With r²SCAN, we obtain for ScZrSb (#139) a ΔE<sub>f</sub> of -0.84 eV atom⁻¹. Calculations on LiNbF<sub>6</sub> (#84) with r²SCAN yield a ρ of 2.80 g cm⁻³ and a cohesive energy per atom of 4.99 eV atom⁻¹. With r²SCAN, we obtain for SrTi2Bi2O (P4/mmm) a volume of 23.2 Å3/atom. Calculations on Li<sub>2</sub>ScVSn<sub>2</sub> (#164) with r²SCAN yield a net magnetization of 0.00 μB per atom. With r2SCAN+rVV10, we obtain for La<sub>3</sub>ThPSe<sub>5</sub> (#11) a computed energy band gap of 0.48 eV. Calculations on KFeSe<sub>2</sub> (#15) (transition: Néel) with r2SCAN linear response, mean field yield a mean-field Néel temperature T_N from linear-response theory of 1736 K. Calculations on KBaSb (#216) with r2SCAN+rVV10 yield a ρ of 3.60 g cm⁻³, an energy relative to the most stable decomposition products of 67 meV per atom and a cohesive energy per atom of 2.94 eV atom⁻¹. With PBE, we obtain for YFe<sub>4</sub>Ge<sub>2</sub> (#58) a maximum local moment m<sub>max</sub> of 2.01 μ_B, a μ<sub>0M</sub> of 0.00 T, a Fermi-level spin polarization magnitude of 0.0 % and a min(E<sub>non</sub>-FM) − E<sub>FM</sub> of -18 meV per magnetic atom. Experimentally, it has an ordered moment of 0.63 μB (polycrystal, for Fe, 1.5 K, neutron powder diffraction). Calculations on Ruddlesden-Popper Rb<sub>2</sub>CdCl<sub>4</sub> with r2SCAN+rVV10 yield a volume of 30.8 Å3/atom. Calculations on GdRu2P2 (I4/mmm) with r²SCAN yield a compression modulus of 162 GPa. With r²SCAN, we obtain for Y<sub>3</sub>Co<sub>2</sub>Ni<sub>7</sub> (#166) a ΔE<sub>f</sub> of -0.28 eV atom⁻¹. Calculations on Be<sub>3</sub>Al<sub>4</sub>O<sub>9</sub> (#8) with r²SCAN yield a ΔE<sub>f</sub> of -3.09 eV atom⁻¹. With r²SCAN, we obtain for RbMnF<sub>4</sub> (#14) a ρ of 3.90 g cm⁻³, an energy relative to the most stable decomposition products of -7 meV per atom and a cohesive energy per atom of 4.25 eV atom⁻¹. Calculations on Ba(SCN)Cl (#11) with r²SCAN yield a ρ of 3.25 g cm⁻³, an energy relative to the most stable decomposition products of 80 meV per atom and a cohesive energy per atom of 5.05 eV atom⁻¹. With r²SCAN, we obtain for Sc3Rh3Sn2 (P63/mcm) (no spin) a volume of 18.9 Å3/atom. With r2SCAN+rVV10, we obtain for SbAs (#160) a volume of 25.9 Å3/atom. Measurements on SbAs (R-3m) find a volume of 25.35 Å³/atom (diffraction).